crystal; space group; case; experiment; functional; remark; result
Zn-Ti codoped zincblende AlN with 4.17% and 4.17% of the cations replaced, respectively; -; stress-free, Al₄₄Zn₂Ti₂N₄₈ SQS supercell, one configuration; -; DFT-LDA; not checked against measurements; lattice constant a 4.358 Å
halite-type Al₀.₇₅Sc₀.₂₅N with gallium replacing 16.7% of the host cations; -; stress-free, Al₂₈Sc₁₂Ga₈N₄₈ SQS supercell, one configuration; -; GGA-PBEsol; -; lattice constant a 4.199 Å
RhGa₃; No. 63; setting with a shortest and b longest; -; r²SCAN; -; "lattice constant a 3.287 Å; lattice constant b 9.070 Å; lattice constant c 8.359 Å"
wurtzite Al0.75Sc0.25N with Ga on 16.7% of the cation sites; -; (0001) film at +1% biaxial strain, one quasi-random Al28Sc12Ga8N48 cell; -; GGA-PBEsol; not checked against measurements; "lattice constant a 3.265 Å; lattice constant c 4.995 Å"
4H-Ag; No. 194; -; a = 2.886, c = 10 Å (diffraction); GGA-PBEsol; -; "lattice constant a 2.8636 Å; lattice constant c 9.3875 Å"
h-Al₂Ti; -; in the setting with a < b; a = 3.959, b = 12.094, c = 4.032 Å (diffraction, on the paper's own axes); GGA-PBEsol; -; "lattice constant a 3.9009 Å; lattice constant b 12.0533 Å; lattice constant c 3.9702 Å"
wurtzite-structure GaN containing 12.5 at.% calcium and 12.5 at.% zirconium relative to total cations; -; stress-free, Ga₃₆Ca₆Zr₆N₄₈ SQS supercell, one configuration; -; r²SCAN; not checked against measurements; "lattice constant a 3.323 Å; lattice constant c 5.263 Å"
rutile TiO2 with 1 Ga for Ti and 1 V for Ti in 8 formula units; -; lowest arrangement found, stress-free, space group P1, the ideal rutile cell's axes a ≤ b; -; DFT-LDA; not checked against measurements; "lattice constant a 4.550 Å; lattice constant b 4.552 Å; lattice constant c 2.911 Å; volume per formula unit 30.15 Å³; largest deviation of a cell angle from 90° 0.6 degrees"
Pca2₁ HfO₂ with 3.12% Sr on cation sites, compensated by vacancies on 1.56% of O sites; -; (111) film, in-plane biaxial strain +3%, a single quasi-random Hf₃₁SrO₆₃ configuration; -; r²SCAN; not checked against measurements; "lattice constant a 5.341 Å; lattice constant b 5.099 Å; lattice constant c 5.129 Å"
layered hexagonal (held flat) AlN with B on 8.33% of the cation sites, with the dopants filling adjacent basal planes in turn; -; stress-free, Al44B4N48 cell; -; r²SCAN; not checked against measurements; "lattice constant a 3.234 Å; lattice constant c 4.228 Å"
zinc blende GaN with Ca on 16.7% of the cation sites and Zr on 16.7% of the cation sites; -; stress-free, one quasi-random Ga32Ca8Zr8N48 cell; -; DFT-LDA; not checked against measurements; lattice constant a 4.648 Å
rs-Al₀.₇₅Sc₀.₂₅N doped with 4.17 cation% Zn and 4.17 anion% O; -; stress-free, Al₃₄Sc₁₂Zn₂N₄₆O₂ SQS supercell, one configuration; -; DFT-LDA; not checked against measurements; lattice constant a 4.146 Å